Si₇C in I-42m was studied in HSE06 hybrid DFT, where its calculated Eg^dir equals 0.975 eV.
Within r²SCAN+D3(BJ)-ATM, Cu2InAlSe2S2 in P1 is found to have a conduction-band effective mass of 0.15 m_0.
Rb2YSbTe4 in P2/m was studied in PET-OMat-S (machine-learned potential), where its lowest zone-center optical phonon frequency (negative if imaginary) equals 39.01 1/cm.
zinc aluminum selenide (ZnAl₂Se₄) in I-42m was studied in TASK, where its calculated band-gap energy equals 3.69 eV. As measured, ZnAl2Se4 (I-4) has a band gap of 3.52 eV (13 K, optical energy gap).
Within PET-OMAD-S (machine-learned potential), CsNaMgSe₂ in I-4m2 is found to have an enthalpy of formation of -1.16 eV atom⁻¹.
NbPdS₂ in P-6m2 was studied in DFT (PBEsol), where its bulk resistivity × MFP, directional mean equals 18.78 10⁻¹⁶ Ω m², its basal-plane resistivity scaling figure of merit (ρ0λ) equals 16.95 10⁻¹⁶ Ω m², its bulk resistivity × MFP, c direction equals 23.95 10⁻¹⁶ Ω m², its Poisson's ratio (Voigt–Reuss–Hill average) equals 0.321, its longitudinal acoustic velocity (polycrystalline average) equals 5.514 km/s and its polycrystalline transverse sound velocity equals 2.829 km/s.
CoMn₇ in Fm-3m (fixed CoNi₇ cell) was studied in HSE12, where its calculated band-gap energy equals 0.00 eV.
Within SCAN, wurtzite BeO in P63mc is found to have an atomic volume of 6.9 Å^3/atom. When it is measured, the volume is 6.90 Å³/atom (diffraction).
Within DFT (PBEsol), V₄InZnC₂ in P-6m2 is found to have a bulk resistivity at room temperature of 31.3 μΩ-cm.
Within r2SCAN meta-GGA, ZrAuAl in F-43m (ε_biax = +1% in the (001) plane) is found to have an atomic volume of 21.0 Å^3/atom.
CoPdNi₄ in Cmmm (ε_biax = +0.75% in the (001) plane) was studied in HSE06 hybrid DFT (remark: doubtful: the cell isn't fully relaxed), where its atomic volume equals 12.4 Å^3/atom.
Within PBEsol+DMFT, Mg₂NiO₃ in Immm is found to have a long-time d-shell moment in the paramagnet (maximum over sites) of 1.882 Bohr magnetons and a max. instantaneous d moment of 1.911 Bohr magnetons.
Ag₂SnSeTe₂ in Cmc2₁ was studied in r²SCAN+D3(BJ), where its atomic volume equals 31.0 Å^3/atom.
SrIr₂In₂ in I4/mmm was studied in HSE06 hybrid DFT (remark: without LO-TO splitting), where its highest-frequency Γ mode without LO–TO splitting equals 210 1/cm.
InAsS in P2₁/m was studied in PET-OMAD-S (machine-learned potential), where its atomic volume equals 21.4 Å^3/atom.
InSnCu₄ in F-43m was studied in HSE06 hybrid DFT (remark: without LO-TO splitting), where its highest-frequency Γ mode without LO–TO splitting equals 265 1/cm.